{"compound": "Fe7IrMnNi5", "space_group": "No. 99", "method": "r²SCAN", "net magnetic moment μ [μB/atom]": 1.83}
{"compound": "VMnAs", "space_group": "P4/nmm", "system": "+2.25% biaxial strain in the (100) plane", "method": "GGA-PBE", "remark": "doubtful: the cells may differ in a second way, such as a distortion that only some of them made, so their differences needn't come from the stated change", "net magnetic moment μ [μB/atom]": 0.77}
{"compound": "MnSbSe2I", "space_group": "No. 12", "system": "ferromagnetic (001) sheets with alternating magnetization", "method": "HSE", "net magnetic moment μ [μB/atom]": 0.00}
{"compound": "FeCuIr4Se8", "space_group": "No. 216", "system": "uniaxial strain ε = +0.5% along [001]", "method": "GGA-PBE", "remark": "not the ground state", "net magnetic moment μ [μB/atom]": 0.29}
{"compound": "Cr3Ni2Ge", "space_group": "No. 122", "method": "GGA-PBE", "net magnetic moment μ [μB/atom]": 0.00}
{"compound": "Hf2VN3", "space_group": "No. 71", "system": "ferromagnetic (110) sheets with alternating magnetization", "method": "GGA-PBEsol", "net magnetic moment μ [μB/atom]": 0.00}
{"compound": "CoNi2Pd", "space_group": "No. 156", "system": "lattice parameters set to CoNi2Cu values", "method": "LDA", "net magnetic moment μ [μB/atom]": 0.81}
{"compound": "Mn2TeSe2O8", "space_group": "No. 15", "method": "r²SCAN", "net magnetic moment μ [μB/atom]": 0.00}
{"compound": "Mn2SeSO8", "space_group": "Amm2", "system": "+1% biaxial strain in the (001) plane", "method": "r²SCAN", "net magnetic moment μ [μB/atom]": 0.83}
{"compound": "Co2TlS2", "space_group": "I4/mmm", "method": "rev-vdW-DF2", "net magnetic moment μ [μB/atom]": 0.34, "lab value": "net moment 0.328 μB/atom (from the saturation magnetisation)"}
{"compound": "Cr2SbTe", "space_group": "P-6m2", "system": "-2.4% biaxial strain in the (0001) plane", "method": "HSE", "net magnetic moment μ [μB/atom]": 1.76}
{"compound": "LiCrPBr", "space_group": "No. 156", "system": "(0001) in-plane biaxial strain of +1.5%", "method": "GGA-PBE", "net magnetic moment μ [μB/atom]": 0.75}
{"compound": "TaMnB4", "space_group": "No. 160", "system": "(0001) in-plane biaxial strain of +2%", "method": "r²SCAN", "net magnetic moment μ [μB/atom]": 0.34}
{"compound": "ScVAs3I3", "space_group": "No. 6", "system": "(001) in-plane biaxial strain of -1.2%", "method": "LDA", "net magnetic moment μ [μB/atom]": 0.28}
{"compound": "TiHf2NbO8", "space_group": "Cmm2", "method": "TPSS", "net magnetic moment μ [μB/atom]": 0.08}
{"compound": "La2FeNiGa4", "space_group": "No. 38", "system": "(001) in-plane biaxial strain of +2.4%", "method": "vdW-DF-C09", "net magnetic moment μ [μB/atom]": 0.27}